Simulation summary

| formula | symmetry | system | theory | result | experiment |
|---|---|---|---|---|---|
| KAsH2 | P2_1/m, No. 11 | element: K | PBEsol, harmonic | PBEsol frequency of the lowest zone-center optical mode (imaginary shown as negative) 32 cm-1; GGA-PBEsol frequency of the top Gamma-point phonon excluding the LO shift 2024 cm-1; PBEsol frequency of the softest cell-doubling mode (negative values denote imaginary modes) 20 cm-1; largest imaginary phonon frequency from PBEsol (shown as negative, 0 if none) 0 cm-1; upper edge of the PBEsol phonon spectrum 2034 cm-1; centroid of the PBEsol phonon density of states 530 cm-1 | - |
| K4MgSb2 | R-3m, No. 166 | element: K | PBEsol, harmonic | PBEsol frequency of the lowest zone-center optical mode (imaginary shown as negative) 27 cm-1; GGA-PBEsol frequency of the top Gamma-point phonon excluding the LO shift 366 cm-1; PBEsol frequency of the softest cell-doubling mode (negative values denote imaginary modes) 15 cm-1; largest imaginary phonon frequency from PBEsol (shown as negative, 0 if none) 0 cm-1; upper edge of the PBEsol phonon spectrum 373 cm-1; centroid of the PBEsol phonon density of states 99 cm-1 | - |
| Cs2PdI6 | I4/mmm, No. 139 | element: Cs | PBEsol, harmonic | PBEsol frequency of the lowest zone-center optical mode (imaginary shown as negative) 16 cm-1; GGA-PBEsol frequency of the top Gamma-point phonon excluding the LO shift 212 cm-1; PBEsol frequency of the softest cell-doubling mode (negative values denote imaginary modes) -7 cm-1; largest imaginary phonon frequency from PBEsol (shown as negative, 0 if none) -7 cm-1; upper edge of the PBEsol phonon spectrum 213 cm-1 | - |
| K4TeSe2 | R-3m, No. 166 | element: K | PBEsol, harmonic | PBEsol frequency of the lowest zone-center optical mode (imaginary shown as negative) 44 cm-1; GGA-PBEsol frequency of the top Gamma-point phonon excluding the LO shift 146 cm-1; PBEsol frequency of the softest cell-doubling mode (negative values denote imaginary modes) 25 cm-1; largest imaginary phonon frequency from PBEsol (shown as negative, 0 if none) 0 cm-1; upper edge of the PBEsol phonon spectrum 170 cm-1; centroid of the PBEsol phonon density of states 99 cm-1 | - |
| cesium tellurium iodide (Cs2TeI6) | Fm-3m, No. 225 | element: Cs | PBEsol, harmonic | PBEsol frequency of the lowest zone-center optical mode (imaginary shown as negative) 12 cm-1; GGA-PBEsol frequency of the top Gamma-point phonon excluding the LO shift 161 cm-1; PBEsol frequency of the softest cell-doubling mode (negative values denote imaginary modes) 14 cm-1; largest imaginary phonon frequency from PBEsol (shown as negative, 0 if none) 0 cm-1; upper edge of the PBEsol phonon spectrum 179 cm-1; centroid of the PBEsol phonon density of states 61 cm-1 | - |
| Rb2NaAs | Cmcm | element: Na | PBEsol, harmonic | PBEsol frequency of the lowest zone-center optical mode (imaginary shown as negative) 48 cm-1; GGA-PBEsol frequency of the top Gamma-point phonon excluding the LO shift 250 cm-1; PBEsol frequency of the softest cell-doubling mode (negative values denote imaginary modes) 27 cm-1; largest imaginary phonon frequency from PBEsol (shown as negative, 0 if none) 0 cm-1; upper edge of the PBEsol phonon spectrum 252 cm-1; centroid of the PBEsol phonon density of states 86 cm-1 | - |
| vacancy-ordered double perovskite Rb2TeCl6 | Fm-3m | element: Rb | PBEsol, harmonic | PBEsol frequency of the lowest zone-center optical mode (imaginary shown as negative) -19 cm-1; GGA-PBEsol frequency of the top Gamma-point phonon excluding the LO shift 286 cm-1; PBEsol frequency of the softest cell-doubling mode (negative values denote imaginary modes) -15 cm-1; largest imaginary phonon frequency from PBEsol (shown as negative, 0 if none) -19 cm-1; upper edge of the PBEsol phonon spectrum 301 cm-1 | highest zone-centre phonon 300 cm⁻¹ (powder, Raman) |
| Cu3PoS3Cl | R3m, No. 160 | element: Cu | PBEsol, harmonic | PBEsol frequency of the lowest zone-center optical mode (imaginary shown as negative) 51 cm-1; GGA-PBEsol frequency of the top Gamma-point phonon excluding the LO shift 337 cm-1; PBEsol frequency of the softest cell-doubling mode (negative values denote imaginary modes) 25 cm-1; largest imaginary phonon frequency from PBEsol (shown as negative, 0 if none) 0 cm-1; upper edge of the PBEsol phonon spectrum 348 cm-1; centroid of the PBEsol phonon density of states 168 cm-1 | - |
| CsTlI2 | P4/mmm, No. 123 | element: Tl | PBEsol, harmonic | PBEsol frequency of the lowest zone-center optical mode (imaginary shown as negative) 12 cm-1; GGA-PBEsol frequency of the top Gamma-point phonon excluding the LO shift 79 cm-1; PBEsol frequency of the softest cell-doubling mode (negative values denote imaginary modes) 9 cm-1; largest imaginary phonon frequency from PBEsol (shown as negative, 0 if none) 0 cm-1; upper edge of the PBEsol phonon spectrum 94 cm-1; centroid of the PBEsol phonon density of states 47 cm-1 | - |
| KNa2Bi | Fm-3m, No. 225 | element: K | PBEsol, harmonic | PBEsol frequency of the lowest zone-center optical mode (imaginary shown as negative) 80 cm-1; GGA-PBEsol frequency of the top Gamma-point phonon excluding the LO shift 141 cm-1; PBEsol frequency of the softest cell-doubling mode (negative values denote imaginary modes) 43 cm-1; largest imaginary phonon frequency from PBEsol (shown as negative, 0 if none) 0 cm-1; upper edge of the PBEsol phonon spectrum 176 cm-1; centroid of the PBEsol phonon density of states 100 cm-1 | - |
| CsCuS | Cmcm, No. 63 | element: Cu | PBEsol, harmonic | PBEsol frequency of the lowest zone-center optical mode (imaginary shown as negative) 32 cm-1; GGA-PBEsol frequency of the top Gamma-point phonon excluding the LO shift 425 cm-1; PBEsol frequency of the softest cell-doubling mode (negative values denote imaginary modes) -16 cm-1; largest imaginary phonon frequency from PBEsol (shown as negative, 0 if none) -16 cm-1; upper edge of the PBEsol phonon spectrum 433 cm-1 | - |